DFT results

compound, symmetry, case, functional, remark, result, expt.
ordered BaS0.25Se0.75, Cmmm, +1.2% (100) biaxial strain, B1WC, -, calculated smallest valence-to-conduction band gap at the same k-point 2.911 eV, -
CsKSe, F-43m, -, PET-OMat-S+D3(BJ) (machine-learned potential), -, polycrystalline shear modulus in the Voigt-Reuss-Hill approximation 4.79 GPa; VRH-averaged elastic modulus E 12.96 GPa; elastic stiffness constant C11 24.88 GPa; elastic stiffness constant C12 9.63 GPa; elastic stiffness constant C44 3.48 GPa; polycrystalline Poisson's ratio ν (Hill average) 0.353, -
Al2TeSe4, I4/m, -, DFT-LDA, -, direction-averaged hole mass m_h (harmonic mean) 0.810 m0; polycrystalline shear modulus in the Voigt-Reuss-Hill approximation 23.35 GPa; VRH-averaged elastic modulus E 54.38 GPa; elastic stiffness constant C11 55.68 GPa; elastic stiffness constant C12 -2.22 GPa; elastic stiffness constant C13 14.84 GPa, -
LiBa2AgAs2, P-6m2, on the lattice of LiBa2AgP2, vdW-DF-cx, -, calculated smallest valence-to-conduction band gap at the same k-point 0.743 eV, -
MgCeSn, I4/mmm, +1% (100) biaxial strain, HSE06 hybrid DFT, -, DOS within ~0.2 eV of E_F 0.322 states/eV per atom; spin polarization near E_F 18.41 %; largest single-site spin moment (m_max) 1.053 μB; strain energy E_s 1.631 meV/atom; avg. in-plane stress (+ = tension) 0.958 GPa, "unstrained MgCeSn (Pnma): ordered moment 1.45 μB (for Ce, 2 K, neutron powder diffraction)"
TiTa2SiC4, P3m1, -, r2SCAN meta-GGA, -, atomic volume 13 Å^3/atom, -
Mg4ScAg, P4/mmm, -, DFT-LDA, -, DOS within ~0.2 eV of E_F 0.718 states/eV per atom, -
3R-MoS2, R3m, +2.4% shear strain between [1-100] and [0001], GFN1-xTB (tight binding), doubtful: it relaxed to a cell whose proportions differ from the given one's by over 8%, strain energy E_s 0.325 meV/atom; shear stress component 0.255 GPa, -
MoP, P-6m2, +1.6% uniaxial strain along [1-100], DFT-LDA, -, DOS within ~0.2 eV of E_F 0.426 states/eV per atom; mean carrier speed at the Fermi energy 5.813 10⁵ m/s; strain energy E_s 3.403 meV/atom; stress along the uniaxial loading direction (positive for tension) 4.740 GPa, -
Mg2Zn3CdS2Se4, P1, -, HSE06 hybrid DFT, without LO-TO splitting, highest Γ-point phonon frequency 346 cm⁻¹, -
CuAl2SbSe2, I-4m2, -, DFT (PBEsol), -, bulk modulus 64 GPa, -
Sc2PBi, P63/mmc, at a pressure of 1.5 GPa, HSE06 hybrid DFT, -, frequency of the lowest Γ-point optical mode (negative values denote imaginary frequencies) 61.67 cm⁻¹, -